First-principles data

At the PBE level, antiperovskite Fe3NiN shows an E_form of -0.05 eV per atom.
According to r2SCAN+D4, Si(NH3)H4 (R3m) has an energy above the lowest-energy combination of other phases of 120 meV/atom.
According to r2SCAN, cubic KSrTiRuO6 (F-43m) has a mass density of 5.20 g cm⁻³ and a cohesive energy Ec of 5.50 eV per atom.
According to HSE06, Ba2YAlSe5 (P21/m) has a calculated electronic band gap of 2.15 eV.
According to r2SCAN+rVV10, monoclinic Na2Ti2TeO8 (C2/m) has a mass density of 4.05 g cm⁻³, an energy above the lowest-energy combination of other phases of 22 meV/atom and a cohesive energy Ec of 5.31 eV per atom.
According to HSE06, CoH (Fm-3m) has a bandgap calculated with the HSE06 hybrid functional of 1.17 eV.
At the r2SCAN+U level, orthorhombic Ca2FeGaO5 (Ima2) shows a volume per atom of 12.3 Å³/atom. When Ca2FeGaO5 (Pnma) is measured, the volume is 12.31 Å³/atom (diffraction).
At the r2SCAN level, CsYCd3Te5 (R3m) shows a calculated electronic band gap of 1.58 eV.
At the r2SCAN linear response, mean field level, triclinic OsSBr7 (P1) (transition: Néel) shows a T_N^MFA (linear response) of 163 K.
At the r2SCAN level, double perovskite LiLa2SbO6 shows a bulk modulus B0 of 98 GPa.
At the HSE06 level, hexagonal IrTeBr (P63mc) shows a calculated min. direct gap of 2.34 eV.
According to r2SCAN, orthorhombic TlBiHf2O6 (Pmc21) has a magnetic moment per atom of 0.00 μB/atom.